{"compound": "rock salt RbH", "system": "(001) biaxial strain, ε = -0.75%", "method": "r2SCAN meta-GGA", "hole conductivity effective mass (directional harmonic mean) [m₀]": 0.904}
{"compound": "WMo", "space_group": "#67", "system": "+1.5% biaxial strain in (001), no Poisson relaxation", "method": "SevenNet-0 (machine-learned potential)", "elastic strain energy [meV atom⁻¹]": 13.32, "average in-plane stress (tensile positive) [GPa]": 8.447}
{"compound": "Zr3TiO6Se2", "space_group": "Pm", "system": "at 6 GPa", "method": "DFT (PBE)", "remark": "doubtful", "CBM effective mass [m₀]": 2.55}
{"compound": "TiC", "space_group": "#194", "system": "(101̄0) biaxial strain, ε = -1%", "experimental value": "unstrained TiC (Fm-3m): volume = 10.13 Å³/atom (diffraction)", "method": "GFN1-xTB (tight binding)", "volume per atom [Å³ per atom]": 11.5}
{"compound": "21R-SiC", "space_group": "#160", "system": "+2.25% shear, axes [112̄0] and [11̄00]", "method": "Tersoff (force field)", "elastic strain energy [meV atom⁻¹]": 2.959, "shear stress [GPa]": 4.068}
{"compound": "Al₂Zr₂O₇", "space_group": "#12", "system": "8 GPa", "method": "DFT (PBEsol)", "hole conductivity effective mass (directional harmonic mean) [m₀]": 1.576}
{"compound": "InGa₃N₄", "space_group": "#156", "system": "-1% [0001] uniaxial strain", "experimental value": "In0.25Ga0.75N (alloy, wurtzite, P63mc): band gap = 2.71 eV (film, spectroscopic ellipsometry)", "method": "HSE06@PBE", "calculated energy gap [eV]": 1.93}
{"compound": "WHfSe₄", "space_group": "#31", "method": "DFT-LDA", "volume per atom [Å³ per atom]": 21.2}
{"compound": "Ta₃TiC₄", "space_group": "#221", "method": "PET-OMat-S (machine-learned potential)", "volume per atom [Å³ per atom]": 11.0}
{"compound": "YScInN₃", "space_group": "#44", "method": "DFT (PBE)", "remark": "doubtful: it includes the strain energy of another functional's geometry", "formation energy from the elements [eV per atom]": -1.10}
{"compound": "LaYO3", "space_group": "P3m1", "system": "+3% biaxial strain in the (10-10) plane", "method": "r2SCAN meta-GGA", "calculated energy gap [eV]": 4.50}
{"compound": "BaCl₂", "space_group": "#189", "system": "-3% [0001] uniaxial strain", "experimental value": "unstrained BaCl2 (hexagonal, P-62m): a = 8.113, c = 4.675 Å; unstrained BaCl2 (orthorhombic, Pnma): density = 3.91 g/cm³", "method": "DFT (PBEsol)", "a-axis length [Å]": 8.091, "lattice parameter c [Å]": 4.464, "volumetric mass density [g/cc]": 4.099, "⟨dNN⟩ [Å]": 3.134, "d_min(Ba–first shell) [Å]": 3.042, "distance from Ba to its farthest first-shell neighbor [Å]": 3.313}
{"compound": "NbPtSe₄", "space_group": "#10", "method": "PBE+D3(BJ)", "volumetric mass density [g/cc]": 7.828, "⟨dNN⟩ [Å]": 2.554, "a-axis length [Å]": 5.650, "b-axis length [Å]": 3.625, "lattice parameter c [Å]": 6.255, "∠(a, c) of the conventional cell [°]": 90.73}
{"compound": "MnCo₃Ni", "space_group": "#160", "method": "MEAM (force field)", "volume per atom [Å³ per atom]": 11.2}
{"compound": "La₂PbTiO₆", "space_group": "#148", "method": "DFT (PBE)", "volume per atom [Å³ per atom]": 15.4}
{"compound": "SnSi₂CGe₂", "space_group": "#156", "method": "r2SCAN meta-GGA", "formation energy from the elements [eV per atom]": 0.36}
{"compound": "WMoS₃Se", "space_group": "#8", "system": "-3% biaxial strain in (100), no Poisson relaxation", "method": "PBE+D3(BJ)", "remark": "doubtful", "CBM effective mass [m₀]": 0.45}
{"compound": "AuPb2", "space_group": "I4/mcm", "experimental value": "band gap = 0 eV (a metal, no gap)", "method": "DFT (PBEsol)", "calculated energy gap [eV]": 0.00}
{"compound": "AgIn", "space_group": "#166", "system": "(0001) biaxial strain, ε = +2%", "method": "PET-MAD-S 1.6 (machine-learned potential)", "elastic strain energy [meV atom⁻¹]": 3.135, "average in-plane stress (tensile positive) [GPa]": 1.218}
{"compound": "La₂Co₂AlAs", "space_group": "#99", "system": "+1.5% biaxial strain in (001), no Poisson relaxation", "method": "DFT (PBE)", "density of states N(E) averaged over approximately EF ± 0.2 eV [states/eV per atom]": 0.685, "spin polarization near the Fermi level [%]": 9.05, "largest atomic spin magnetic moment [Bohr magnetons]": 0.659, "elastic strain energy [meV atom⁻¹]": 4.392, "average in-plane stress (tensile positive) [GPa]": 2.194}
{"compound": "WMoO₆", "space_group": "#99", "system": "(001) biaxial strain, ε = -0.8%", "method": "HSE06@PBE", "calculated energy gap [eV]": 1.82}
{"compound": "YNbO₄", "space_group": "#115", "system": "20 GPa", "experimental value": "YNbO4 (C2/c) at ambient pressure: volume = 12.36 Å³/atom (diffraction)", "method": "r2SCAN meta-GGA", "volume per atom [Å³ per atom]": 10.5}
{"compound": "FeNiGe", "space_group": "#194", "method": "PW91", "remark": "not the ground state", "net spin moment [μB/atom]": 0.70}
{"compound": "WMoP3Bi", "space_group": "Cm", "method": "r2SCAN meta-GGA", "formation energy from the elements [eV per atom]": -0.09}